DFT results

crystal	symmetry	system	functional	remark	mean atomic volume [Å^3/atom]	experiment
PbSn4HgSe6	P2/m, #10	-	MACE-MPA-0 (machine-learned potential)	-	27	-
Ta2Co	I4/mcm	-3% uniaxial strain along [110]	PET-OMAD-S (machine-learned potential)	-	15	unstrained Ta2Co (I4/mcm): volume = 15.49 Å³/atom (diffraction)
ikunolite (Bi4S3)	-	-	DFT-LDA	-	27	volume = 27.83 Å³/atom (diffraction)
Pb7S3Se3Te	R3m	-2% biaxial strain in the (0001) plane	DFT (PBEsol)	-	27	-
SrNbNO2	Ima2, #46	at 5 GPa	r2SCAN meta-GGA	-	13	-
C18H8N4O2	C2/m	at 2 GPa	SevenNet-0+D3(BJ) (machine-learned potential)	doubtful: it relaxed to a cell whose proportions differ from the given one's by over 8%	8	C18H8N4O2 (C2/m) at ambient pressure: volume = 10.04 Å³/atom (296 K, diffraction)
GaAl2P3	P3m1, #156	-	DFT-LDA	-	20	-
PbGe3SSe3	Cm, #8	-1.5% uniaxial strain along [010]	MACE-MPA-0 (machine-learned potential)	-	25	-
TlCu2InCl6	R-3, #148	-2.25% uniaxial strain along [11-20]	HSE06 hybrid DFT	-	28	-
SrSbO3	C2/m, #12	-	DFT-LDA	-	14	-
Zn2SeTe	P3m1	-	DFT (PBEsol)	-	25	-
BaMg2LaFe	P4/mmm, #123	-2% biaxial strain in the (001) plane	MACE-MPA-0 (machine-learned potential)	-	28	-